## InS (R3m)
rVV10 results
volume: 27.2 Å³/atom
lab value: InS (Pnnm): volume = 23.29 Å³/atom (diffraction)

## 3R β-CuCNS
GW (G0W0@HSE06) results
calculated band gap: 3.73 eV
lab value: optical gap = 3.6 eV (β, p-type, absorption edge at 345 nm, diffuse reflectance)

## RuPdZn2 (P4/mmm)
PBEsol results
bulk modulus: 190 GPa

## Sn3Pb5O12 (P1), +1% biaxial strain in (001), no Poisson relaxation
r2SCAN results
energy relative to the unstrained cell: 2.040 meV/atom
mean in-plane stress, positive in tension: 2.145 GPa